First-principles data

Bi-2212 (Bi2Sr2CaCu2O8) [I4/mmm], P = 1.5 GPa by optB88-vdW -> density of states within about 0.4 eV of the Fermi level 0.164 states/eV per atom
HgCdSe2 [P3m1], at 2 GPa by PBEsol+D3(BJ) (remark: without LO-TO splitting) -> top optical phonon 203 cm-1
Mo2Nb2CN3 [P3m1] by PBE -> density 8.405 g/cm³, mean distance to the nearest neighbour 2.201 Å, lattice constant a 2.928 Å, lattice constant c 11.49 Å, mean distance from the Nb site to its 3 nearest neighbours 2.219 Å
NbCr6Ru6B8 [P6/m] by PBE -> lattice constant a 9.165 Å, lattice constant c 2.957 Å
HfSnSi2O8 [Immm] by PBEsol -> calculated smallest direct gap 2.252 eV
Al2AsSb [R3m] by PBE+D3(BJ) -> hole mass (harmonic mean over directions) 0.202 m_e
ordered MgSe0.75Te0.25 [P3m1] by PBEsol -> volume 27.8 Å³/atom
Rb4AgFeF8 [C2/m] by PBEsol (remark: not the ground state) -> largest spin moment on one atom 3.696 μB
Hf7V [P-6m2], +2% biaxial strain in the (0001) plane by PBEsol (remark: doubtful: the average over energy may be far from the value at the Fermi level itself, and can even change the other way) -> density of states within about 0.2 eV of the Fermi level 1.196 states/eV per atom
ordered MnS0.5Se0.5 [P-6m2], P = 4 GPa by LDA -> volume 13.0 Å³/atom
MoSeTe [P-6m2], [11-20]–[1-100] shear strain: +5.4% by GW (G0W0@PBE) -> calculated smallest direct gap 0.900 eV
ordered NiGe0.5Si0.5 [P21/m] by PBEsol -> density of states within about 0.2 eV of the Fermi level 0.289 states/eV per atom
Hf3Si3N8 [Pm] by PBEsol -> volume 13.1 Å³/atom
Li3Ag [Fm-3m] by vdW-DF2 -> elastic constant C44 24.54 GPa, Poisson's ratio (Hill average) 0.371
Ca6BiPbN2 [Fm-3m] by LDA (remark: without LO-TO splitting) -> top optical phonon 409 cm-1
chalcopyrite AgAlS2, constrained to the AgGaS2 lattice by r²SCAN -> mean distance to the nearest neighbour 2.344 Å, mean distance from the Al site to its 4 nearest neighbours 2.265 Å
Ni3S2 [R32], -1.5% biaxial strain in the (0001) plane by rev-vdW-DF2 -> density of states within about 0.2 eV of the Fermi level 0.404 states/eV per atom, energy relative to the unstrained cell 5.854 meV/atom, mean in-plane stress, positive in tension -4.694 GPa
MgMnO3 [Pm-3m] by PBE -> volume 10.2 Å³/atom
Pb3SnNb2O9 [P4/mmm] by PBEsol -> volume 13.3 Å³/atom
L10 FePd by PBEsol -> density of states within about 0.2 eV of the Fermi level 0.636 states/eV per atom, mean Fermi velocity 4.728 10⁵ m/s, spin polarisation near the Fermi level -57.43 %, largest spin moment on one atom 2.890 μB; vs measured: ordered moment 3.01 μB (for Fe, extrapolated from room temperature to 0 K, by neutron diffraction)
ScSnSbSe4, sheet by HSE06 (remark: doubtful) -> ionization energy 4.95 eV
alpha-MgSO4 by r²SCAN+rVV10 (remark: doubtful: it includes the strain energy of another functional's geometry) -> energy of formation -2.21 eV/atom; vs measured: formation enthalpy -1284.9 kJ/mol (298 K)
α-B [R-3m], +0.75% uniaxial strain along [1-100] by r²SCAN -> energy relative to the unstrained cell 0.507 meV/atom, uniaxial stress, positive in tension 3.176 GPa
Hf4PtCd [C2/m] by SevenNet-l3i5 (machine-learned potential) (remark: doubtful: it relaxed to a cell whose proportions differ from the given one's by over 8%) -> energy of formation -0.41 eV/atom